According to r2SCAN, MgHfTiRu3 (P3m1) has a theoretical band gap of 0.0 eV.
At the HSE06 level, WPN (P63mc) shows an energy of formation of -0.4 eV per atom.
According to r2SCAN, LaF3 (#62) has a volume of 14 Å³ per atom. In the lab, LaF3 (P-3c1) shows a volume of 13.74 Å³/atom (diffraction).
At the r2SCAN level, the (0001) surface of Sc2TaC2 (P-3m1) shows a surface energy of 1.3 J/m².
At the r2SCAN+rVV10 level, Cs2AgVTeS3 (#9) shows a net moment of 0.0 μB per atom.
According to r2SCAN, BaIrTe3 (Pnma) has a volume of 31 Å³ per atom.
At the r2SCAN+U level, Mg2NiMnO4 (#123) shows an energy of formation of -2.3 eV per atom.
According to r2SCAN, MoSi(103) (#129) has a work function of 4.5 eV.
At the r2SCAN+rVV10 level, NiGaS2Cl (#160) shows a volume of 19 Å³ per atom.
According to r2SCAN+rVV10, KYTiSnO6 (#14) has a volume of 13 Å³ per atom.
According to r2SCAN+rVV10, RbAlF4 (#127) has a net moment of 0.0 μB per atom.
At the r2SCAN level, Zr3As3Te (I-43m) shows a net moment of 0.0 μB per atom.
At the DD-RSH-CAM with spin-orbit coupling level, Tl3HgCdTa3O14 (#15) shows a theoretical excess of the least direct gap over the band gap by DD-RSH-CAM of 0.00 eV.
At the r2SCAN level, TaNi12CuZn2(111) (#139) shows a surface energy of 2.1 J/m².
According to r2SCAN+rVV10, the (010) surface of RaHfN2 (Cmce) (remark: the crystal distorts in a learned potential) has a semilocal electron affinity of 0.55 eV and a semilocal ionisation energy of 1.74 eV.
At the HSE06 level, Ba16HgPt7O24 (#65) shows a theoretical band gap with spin-orbit coupling of 1.27 eV, a density of 8.10 g/cm³ and an energy above competing phases of 13 meV/atom.
At the r2SCAN+rVV10 level, NiHfF7 (#4) shows a net moment of 0.1 μB per atom.
At the r2SCAN level, the (001) surface of Ni5Te3 (Pmmn) (slab: large) shows an adsorption energy of F by r2SCAN of 0.08 eV.
According to r2SCAN, LiHgGaS3(010) (#9) has an ionization potential of 6.4 eV.
According to r2SCAN+rVV10, for its lowest face, CsCuSnS3 (#17) has a surface energy of 0.33 J/m² and an ionisation energy of the face of 4.42 eV.
At the r2SCAN level, Mg5Zn2O7 (#12) shows a density of 4.60 g/cm³, an energy above competing phases of 25 meV/atom and a cohesive energy of 4.81 eV/atom.
According to r2SCAN+rVV10, Ca3Mg2RuO3 (P4/nmm) has a density of 4.02 g/cm³, an energy above competing phases of 81 meV/atom, a cohesive energy of 4.97 eV/atom and a states at Fermi level of 0.20 per eV per atom.
According to HSEsol, Cu12Hg5BeSn6Se18S6 (#1) has an energy of formation of -0.4 eV per atom.
According to r2SCAN, LaSn2Se2I3 (#63) has a net moment of 0.0 μB per atom.
At the r2SCAN level, ordered Cs2Ba0.5Sr0.5ThO4 (#12) shows a bulk modulus of 64 GPa.
At the r2SCAN level, TaVB3 (#63) shows a shear modulus of 236 GPa and a Young's modulus of 563 GPa.
At the r2SCAN level, TiNb2B6 (#191) shows an energy of formation of -0.9 eV per atom.
At the PBEsol level, CaGeN2 (#122) shows a shear modulus of 49 GPa and a Young's modulus of 129 GPa.
At the r2SCAN level, Gd2Mo2O7 (Fd-3m) shows a density of 7.41 g/cm³, an energy above competing phases of 44 meV/atom and a cohesive energy of 6.41 eV/atom.
At the r2SCAN+rVV10 level, Sc2Se3 (#166) shows a density of 4.50 g/cm³ and a cohesive energy of 5.21 eV/atom. Experiment gives Sc2Se3 (Fddd) a cohesive energy of 4.91 eV per atom (heats of formation). Experiment gives Sc2Se3 (Sc2S3 type, orthorhombic, Fddd) a density of 4.55 g/cm³ (298 K).
According to r2SCAN+rVV10, the neutral point defect Vac_Al in RuAlSb (#64) (under aluminum-rich conditions) has a defect formation energy of 1.4 eV.
According to HSE06, CaHfTa2O8 (C2/c) has an energy of formation of -3.2 eV per atom.